When BaFeS₂O₈ in P3̄m1, No. 164 (-1.5% uniaxial strain along [0001]) is calculated with PBEsol, the total magnetic moment per atom is 0.33 μ_B/atom.
When SrCuSF in P4/nmm, No. 129 is calculated with BLYP+D3(BJ), the volume is 16.8 Å³ per atom. When it is measured, the volume is 16.94 Å³/atom (diffraction).
When vanadium monoxide (VO) in P6₃mc, No. 186 is calculated with r2SCAN+SOC, the density of electronic states g(E) within roughly 0.4 eV on either side of the Fermi level is 1.017 states/eV per atom and the relative energy vs. the R3̄m polymorph is 27.90 meV/atom.
We ran r2SCAN on WTaCo₃Ir in R3m, No. 160 and found that its wavenumber of the lowest-lying optical phonon at the Brillouin zone centre (negative if imaginary) is -67.93 cm^-1.
We ran r2SCAN+D3(BJ) on Ga₄Al₄TeSe₇ in P3m1, No. 156 (-1.5% biaxial strain in the (0001) plane) and found that its εzz (z normal to the (0001) plane) is 0.838 %.
We ran evGW0@r2SCAN on SnSi4O9 in C2 (at 6 GPa) and found that its calculated smallest direct gap is 5.523 eV.
When Zn₂Sb₂O₇ in C2/m, No. 12 is calculated with PET-OMat-S (machine-learned potential), the volume is 15.0 Å³ per atom.
We ran HSE06 on In₂AlBN₄ in P6̄m2, No. 187 (remark: doubtful) and found that its calculated band-gap energy is 0.71 eV.
When ZrW₂MoC₄ in C2/m, No. 12 is calculated with MACE-MPA-0 (machine-learned potential), the bulk elastic modulus is 283 GPa.
When Pd5AuSn3 in P63/mcm is calculated with PBEsol, the volume is 16.8 Å³ per atom.
When selenium (Se) in C2/c, No. 15 is calculated with PBEsol+D3, the direction-averaged hole mass mh (harmonic mean) is 0.458 m₀. Measurements on Se (trigonal, P3121) find a hole mass of 1.4 m_e (density-of-states).
We ran HLE16 on Na₂BaMnP₂O₈ in P3̄m1, No. 164 and found that its effective mass of electrons is 2.75 m₀.
When GeSiC in I4₁md, No. 109 is calculated with HSE12, the calculated band-gap energy is 0.00 eV.
When AlIn3S4 in C2/m (Cm order with 50% unlike pairs) is calculated with PBEsol, the effective mass of electrons is 0.32 m₀.
We ran PBEsol on MgZn6S7 in R3m and found that its volume is 19.7 Å³ per atom.
When CoCu3Ni3 in Imm2 is calculated with PBEsol, the D_calc is 9.389 g/cm^3, the average nearest-neighbor distance ⟨dNN⟩ is 2.433 angstrom, the lattice parameter a is 2.465 angstrom, the lattice parameter b is 3.520 angstrom, the c-axis lattice parameter is 17.36 angstrom and the d_avg (Cu site to first-shell neighbours) is 2.484 angstrom.